| formula | symmetry | system | measured | theory | remark | result |
|---|---|---|---|---|---|---|
| NaSrAlH6 | F-43m | - | - | AFQMC | - | cohesive energy 2.656 eV/atom |
| CaYS2 | P4/mmm | - | - | LAK | - | volume 22.3 Å³ per atom |
| Re3Nb | P4_2/mmc, tetragonal | - | - | DFT-PBEsol | - | formation energy -0.01 eV per atom |
| SnPbCdSe3 | P3m1, trigonal | - | - | DFT-PBEsol | doubtful: the gap is so narrow that the bands may be crossed or inverted | calculated band gap 0.08 eV |
| InCo2Hf | Immm, orthorhombic | - | - | DFT-PBEsol | - | calculated band gap 0.00 eV |
| orthorhombic PbBr2 | - | pressurized to 4 GPa | - | DFT-PBEsol | - | shear modulus (Hill average) 14.61 GPa; Young's modulus (Hill average) 39.98 GPa; Poisson's ratio (Hill average) 0.368; longitudinal speed of sound in a polycrystal 3.024 km/s; transverse speed of sound in a polycrystal 1.383 km/s |
| NbNiTe | P3m1, trigonal | - | - | PBEsol+DMFT | - | largest lasting moment of a d shell in the paramagnet 0.262 μB; largest instantaneous moment of a d shell 1.803 μB; mass enhancement of the quasiparticles 1.225 |
| AlMg | Cmcm, orthorhombic | - | - | DFT-HSE06 | doubtful: it includes the strain energy of another functional's geometry | formation energy 0.02 eV per atom |
| MoTa2Se4Te2 | P3m1, trigonal | ε_[11-20] = -3.6%, uniaxial | - | r²SCAN+rVV10 | - | density of states within about 0.2 eV of the Fermi level 0.563 states/eV per atom; energy relative to the unstrained cell 13.76 meV/atom; uniaxial stress, positive in tension -5.283 GPa |
| NiP | Cmcm, orthorhombic | in the MoP lattice | - | DFT-r2SCAN | - | mean distance to the nearest neighbour 2.268 Å; mean distance from the Ni site to its 7 nearest neighbours 2.483 Å |
| SbAs3N4O4 | P1, triclinic | - | - | DFT-HSE06 | doubtful | hole mass (harmonic mean over directions) 2.369 m_e |
| Al2GaP3 | P3m1, trigonal | ε_[0001] = -0.8%, uniaxial | - | DFT-PBEsol | - | volume 20.2 Å³ per atom |
| In3AlP2As2 | Amm2 | - | - | DFT-r2SCAN | - | lowest optical phonon at the zone centre (negative if imaginary) 47.71 cm⁻¹ |
| Pb5SSe2Te2 | R3m, rhombohedral | - | - | DFT-HSE06 | - | volume 30.8 Å³ per atom |
| SnTiGe2Te2 | P4mm | - | - | DFT-HSE06 | - | lowest optical phonon at the zone centre (negative if imaginary) 32.52 cm⁻¹ |
| Rh5Zn | P4/mmm | - | - | DFT-HSE06 | - | density of states within about 0.2 eV of the Fermi level 0.817 states/eV per atom; shear modulus (Hill average) 126.9 GPa; Young's modulus (Hill average) 324.4 GPa; elastic constant C11 448.6 GPa; elastic constant C12 119.1 GPa; elastic constant C13 181.9 GPa |
| Sc6CoIr3Sn2 | I4mm | - | - | DFT-HSE06 | - | calculated band gap 0.00 eV |
| NiAs-type AlAs | P63/mmc | - | AlAs (F-43m): volume = 22.67 Å³/atom (diffraction) | DFT (LDA) | - | volume 17.6 Å³ per atom |
| SnGa2ZnAs4 | I-42m, tetragonal | - | - | DFT-r2SCAN | - | volume 24.0 Å³ per atom |
| Hg4MgS3Te2 | I-4m2, tetragonal | - | - | vdW-DF3-opt1 | - | volume 29.0 Å³ per atom |
| MoAl | P4/nmm | - | - | DFT-HSE06 | - | density of states within about 0.2 eV of the Fermi level 0.340 states/eV per atom; mean Fermi velocity 6.323 10⁵ m/s |
| SnInAu | Pmn2_1, orthorhombic | - | - | DFT-r2SCAN | - | volume 24.7 Å³ per atom |
| V2WTaS8 | Pmm2, orthorhombic | +2.4% (010) biaxial strain, out-of-plane dimension fixed | - | PBEsol+DMFT | - | largest lasting moment of a d shell in the paramagnet 0.920 μB; largest instantaneous moment of a d shell 1.959 μB; mass enhancement of the quasiparticles 1.654 |
| Mn3HgSeTe3 | P3m1, trigonal | - | - | DFT-r2SCAN | not the ground state | volume 31.4 Å³ per atom |